{"compound": "Al2YLaO6", "space_group": "Imm2", "system": "-1.6% uniaxial strain along [100]", "method": "GGA-PBEsol", "E_strained − E_unstrained [meV/atom]": 2.996, "applied uniaxial stress (σ > 0 for tension) [GPa]": -5.543}
{"compound": "C8H9N3O2Se2", "space_group": "P-1", "system": "on the lattice of C8H9N3O2S2", "method": "HSE06+D3(BJ)", "calculated energy band gap [eV]": 3.30}
{"compound": "Cu3CdO4", "space_group": "R-3m", "method": "SevenNet-l3i5 (machine-learned potential)", "lowest Γ-point phonon frequency excluding acoustic modes (imaginary reported as negative) [1/cm]": -215.1}
{"compound": "AlGa4As3Sb2", "space_group": "Imm2", "method": "LAK", "hole conductivity effective mass (directional harmonic mean) [m₀]": 0.148}
{"compound": "Hf2SnSSe5", "space_group": "Cm", "method": "MACE-MPA-0 (machine-learned potential)", "remark": "doubtful: it includes the strain energy of another functional's geometry", "ΔHf [eV atom⁻¹]": -1.01}
{"compound": "ytterbium dibromide (YbBr2)", "space_group": "P-3m1", "method": "HSE06+BSE", "index of refraction n at a wavelength of 589 nm accounting for electron-hole attraction": 1.965}
{"compound": "Co8CuW2Ti", "space_group": "P3m1", "method": "GGA-PBEsol", "ΔHf [eV atom⁻¹]": -0.06}
{"compound": "CsH5P2O8", "space_group": "P-1", "system": "-1.5% biaxial strain in the (100) plane", "method": "r²SCAN", "V/N [Å³ per atom]": 11.9, "lab value": "unstrained CsH5P2O8 (P-1): volume = 12.22 Å³/atom (diffraction)"}
{"compound": "Cu2NiIr", "space_group": "C2/m", "system": "-2% biaxial strain in the (100) plane", "method": "PET-OMat-S (machine-learned potential)", "E_strained − E_unstrained [meV/atom]": 13.44, "average in-plane normal stress (+ tensile, − compressive) [GPa]": -9.117}
{"compound": "GeSn3S7Se", "space_group": "R3m", "method": "HSE", "calculated Eg^dir [eV]": 1.517}
{"compound": "GeSiO4", "space_group": "Cmmm", "method": "r²SCAN", "calculated energy band gap [eV]": 4.06}
{"compound": "CoIrTi6", "space_group": "I4/mmm", "method": "r²SCAN", "net spin moment [μB per atom]": 0.15}